zinc-blende InP in F-43m, on the r2SCAN+rVV10 structure by QSGW -> calculated minimum direct energy gap 1.62 eV [measured: band gap 1.35 eV (300 K)]
zircon-type VLuO<sub>4</sub> in I4<sub>1</sub>/amd, No. 141 by AM05 -> average volume per atom 12.8 Å3/atom [measured: volume 12.80 Å³/atom (298 K, diffraction)]